Calculated properties

## HfZrTiN₃ (Imm2, No. 44)
DFT (PBEsol) results
a: 3.134 angstrom
cell length b: 4.439 angstrom
length of lattice vector c: 9.403 angstrom
calculated density: 9.129 g cm⁻³
nearest-neighbor distance averaged over all atoms: 2.187 angstrom
shortest center-to-vertex distance in the Zr coordination polyhedron: 2.220 angstrom

## MnFeGe₄ (I422, No. 97), (100) plane strained biaxially by +2%, remaining dimensions unchanged
SevenNet-l3i5 (machine-learned potential) results
strain energy: 9.292 meV/atom
average in-plane stress (tensile positive): 4.780 GPa

## HfTiSi₄ (Amm2, No. 38), uniaxially strained by +1.2% along [100]
DFT (PBEsol) results
longest center-to-vertex distance in the Si coordination polyhedron: 2.766 angstrom
average transverse strain: -0.325 %

## In₂BiBr (Imm2, No. 44), +2.25% isotropic strain within the (001) plane
DFT (PBEsol) results
average DOS within approximately ±0.2 eV of the Fermi level: 0.338 states/eV per atom
average Fermi velocity: 6.394 10⁵ m/s
strain energy: 6.840 meV/atom
average in-plane stress (tensile positive): 1.417 GPa

## SnCuO2 (P4mm), at 3 GPa
LAK results
average DOS within approximately ±0.2 eV of the Fermi level: 0.412 states/eV per atom
average Fermi velocity: 3.772 10⁵ m/s

## WMo₂GeSi₅ (Cm, No. 8)
DFT (LDA) results
average DOS within approximately ±0.2 eV of the Fermi level: 0.098 states/eV per atom

## Cd₄HgTe₅ (R3m, No. 160), -1.6% isotropic strain within the (0001) plane
PET-OMat-S (machine-learned potential) results
strain energy: 3.716 meV/atom
average in-plane stress (tensile positive): -1.052 GPa

## LiC (Immm, No. 71), -1.2% isotropic strain within the (001) plane
DFT (PBEsol) results
strain energy: 1.541 meV/atom
average in-plane stress (tensile positive): -1.593 GPa

## Sn₂GeTe₃ (P3̄m1, No. 164), uniaxially strained by +2% along [0001]
DFT (PBEsol) results
remark: doubtful
strain energy: 1.776 meV/atom

## HfNbN₂ (P6̄m2, No. 187)
DFT (PBE) results
average DOS within approximately ±0.2 eV of the Fermi level: 0.348 states/eV per atom
average Fermi velocity: 4.531 10⁵ m/s

## H₁₂CuSiN₂O₆ (P1̄, No. 2)
rev-vdW-DF2 results
formation energy per atom: -1.00 eV per atom

## PbZnSnSe4 (I-4), -2% uniaxial strain along [001]
DFT (r2SCAN) results
V/N: 31.2 A^3/atom

## VGeO₄ (Cmmm, No. 65)
MS2 results
average DOS within approximately ±0.2 eV of the Fermi level: 0.218 states/eV per atom
spin polarization ratio near the Fermi energy: 100 %
maximum local spin moment: 1.039 Bohr magnetons

## OsO₃ (Pm3̄m, No. 221)
DFT (PBEsol) results
elastic modulus C44: 66.82 GPa
Poisson's ratio (Hill): 0.288
polycrystalline longitudinal elastic wave velocity vl: 7.425 km/s
polycrystalline transverse sound velocity: 4.052 km/s
elastic-constant Debye temperature TD: 570.1 K

## HgCd₃S₄ (Pm, No. 6), pressurized to 4.5 GPa
DFT (PBEsol) results
remark: doubtful
average ε∞: 7.329
orientationally averaged refractive index in the long-wavelength limit: 2.707

## GeSi₃O₈ (P4̄m2, No. 115)
DFT (r2SCAN) results
electron band mass: 0.59 m₀

## CdZnSe2 (P-4m2)
PET-OMat-S+D3(BJ) (machine-learned potential) results
V/N: 25.5 A^3/atom

## Si
DFT (PBEsol) results
arithmetic mean of the Voigt and Reuss shear moduli: 61.44 GPa
VRH Young's modulus: 151.3 GPa
E − E(Cmcm): -92.68 meV/atom
Poisson's ratio (Hill): 0.231
calculated Vickers hardness (empirical relation): 9.277 GPa
experimental value: shear modulus 66.6 GPa (isotropic aggregate from single-crystal data), Young's modulus 169 GPa (diamond, 298 K, in the (111) plane), Poisson's ratio 0.223, Knoop hardness 1150 kgf/mm² (diamond, 300 K)

## ScAlN₂ (P4/mmm, No. 123), +2% isotropic strain within the (110) plane
DFT (PBE) results
remark: without LO-TO splitting
maximum zone-center phonon frequency (no LO-TO splitting): 577 cm^-1

## Pb₃Bi₂ (P3̄m1, No. 164)
PET-OMat-S (machine-learned potential) results
remark: doubtful: it relaxed to a cell whose proportions differ from the given one's by over 8%
formation energy per atom: 0.04 eV per atom

## Ru₂CrAg₂ (I4/mmm, No. 139), pressurized to 7.5 GPa
DFT (PBEsol) results
calculated density: 11.25 g cm⁻³
nearest-neighbor distance averaged over all atoms: 2.603 angstrom
average distance from the Ru site to its 12 nearest neighbors: 2.671 angstrom

## Zn₂InGaO₅ (P6₃/mmc, No. 194), +1.5% isotropic strain within the (0001) plane
DFT (PBEsol) results
electron band mass: 0.18 m₀
experimental value: unstrained Zn2InGaO5 (P63/mmc): electron mass 0.2 m_e (Seebeck coefficient against carrier density)

## TiO2 (P3121)
rSCAN results
V/N: 19.7 A^3/atom
experimental value: TiO2 (P42/mnm): volume 10.41 Å³/atom (diffraction)

## Pb₆SnS₇ (R3̄m, No. 166)
PET-MAD-S 1.6 (machine-learned potential) results
V/N: 26.5 A^3/atom

## SiC (P3m1, No. 156)
DFT (r2SCAN) results
remark: doubtful: it includes the strain energy of another functional's geometry
formation energy per atom: 0.48 eV per atom
experimental value: SiC (cubic, beta, F-43m): formation enthalpy -65.3 kJ/mol, or -0.338 eV/atom (298.15 K)

## PbSi₅C₃Ge₃ (Pm, No. 6)
DFT (PBE) results
remark: doubtful: it includes the strain energy of another functional's geometry
formation energy per atom: 0.25 eV per atom

## TaW₂ (Fmmm, No. 69), uniaxially strained by -1.2% along [001]
MACE-MPA-0 (machine-learned potential) results
strain energy: 2.262 meV/atom
uniaxial stress σ (positive in tension): -3.607 GPa

## NaLiTa₂S₆ (R32, No. 155), pressurized to 20 GPa
DFT (PBEsol) results
a: 6.263 angstrom
length of lattice vector c: 14.59 angstrom
calculated density: 5.871 g cm⁻³
nearest-neighbor distance averaged over all atoms: 2.282 angstrom
shortest center-to-vertex distance in the Ta coordination polyhedron: 2.304 angstrom
longest center-to-vertex distance in the Ta coordination polyhedron: 2.344 angstrom

## Ti₂Nb₃N₅ (R3̄m, No. 166)
DFT (PBE) results
formation energy per atom: -1.27 eV per atom

## Cd₂SSe (P3m1, No. 156)
DFT (PBEsol) results
V/N: 26.3 A^3/atom

## ZrTa₂ (Fmmm, No. 69)
PET-OMAD-S (machine-learned potential) results
lowest optical phonon frequency at Γ (imaginary shown as negative): 46.79 cm^-1

## MgSc₂PbO₆ (Imm2, No. 44)
DFT (PBEsol) results
electron band mass: 0.37 m₀